Simulation summary

According to rev-vdW-DF2, γ-indium monoselenide (space group R3m) (+2.4% biaxial strain in (10-10), no Poisson relaxation) has an energy relative to the unstrained cell of 5.538 meV/atom and a mean in-plane stress, positive in tension of 1.179 GPa.

At the r²SCAN level, Hf2ZrSiS8 (space group P-42m) shows a formation energy of -1.35 eV per atom.

According to r2SCAN-L, K2AcBiSe4 (space group P2/m) has a hole mass (harmonic mean over directions) of 1.030 m_e.

At the MACE-MPA-0 (machine-learned potential) level, TaAsS (space group P4/nmm) shows a formation energy of -0.38 eV per atom.

At the r²SCAN level, AgCuFe2O4 (space group P-6m2) shows a formation energy of -1.18 eV per atom.

According to HSE06, Ag3Cd (space group Pm-3m) (lattice fixed to that of Ag3In) (remark: doubtful) has a mean Fermi velocity of 16.14 10⁵ m/s.

According to LDA (VWN), IrTi7 (space group P2/m) has a calculated band gap of 0.00 eV.

According to HISS, YSO (space group P1) has a calculated band gap of 3.59 eV.

At the r²SCAN level, HfNb3O6 (space group R-3) (remark: doubtful) shows a mean electron effective mass of 2.79 electron masses.

According to PBEsol+SOC, TiNi5As (space group P4/mmm) has a density of states within about 0.2 eV of the Fermi level of 0.468 states/eV per atom.

At the LDA level, Mn2GeI6 (space group C2/m) shows a largest spin moment on one atom of 4.289 μB.

According to HSE06+D3(BJ), C4H5N3O5 (space group P-1) (-1.2% isotropic strain within the (001) plane) has a calculated band gap of 3.83 eV.

At the r²SCAN level, Li5PS (space group P4/mmm) shows a formation energy of -1.08 eV per atom.

According to r2SCAN+D3(BJ), W2ReSSe5 (space group Cm) has a density of 9.078 g/cm³, a mean distance to the nearest neighbour of 2.461 Å, a lattice constant a of 5.669 Å, a lattice constant b of 9.769 Å, a lattice constant c of 6.727 Å and a β of the conventional cell of 105.6 °.

At the r²SCAN level, FeB-type titanium monosilicide shows a density of states within about 0.2 eV of the Fermi level of 0.277 states/eV per atom.

At the SOGGA11 level, AlB2-type BaGa2 shows a density of states within about 0.2 eV of the Fermi level of 0.536 states/eV per atom, a shear modulus (Hill average) of 25.40 GPa, a Young's modulus (Hill average) of 59.77 GPa, an elastic constant C11 of 77.11 GPa, an elastic constant C12 of 19.08 GPa and an elastic constant C13 of 7.12 GPa.

According to SevenNet-0 (machine-learned potential), Cu2NiMoO6 (space group R3) has a volume of 10.8 Å³ per atom.

At the vdW-DF2 level, W4Se5Te3 (space group P3m1) (remark: doubtful: it includes the strain energy of another functional's geometry) shows a formation energy of 0.00 eV per atom.

At the MACE-MPA-0 (machine-learned potential) level, defect chalcopyrite manganese gallium selenide shows a volume of 25.8 Å³ per atom. Measurements on it find a volume of 24.76 Å³/atom (diffraction).

According to LDA, Cu2HgSnSe2Te2 (space group P1) (50% unlike-species pairs, P1 ordering) has a density of states within about 0.4 eV of the Fermi level of 0.303 states/eV per atom.

At the OFR2 level, Sr2PdAg (space group P4/mmm) shows a formation energy of -0.35 eV per atom.

According to HSE06, Ba2Pd3O5 (space group Cmmm) (pressure: 15 GPa) (remark: doubtful) has a calculated band gap of 0.70 eV.

At the HSE06 level, Th2NAsO (space group P2/m) shows a calculated band gap of 1.21 eV.

According to PBEsol+D3(BJ), C13H10N4O5 (space group C2) has a calculated band gap of 1.81 eV.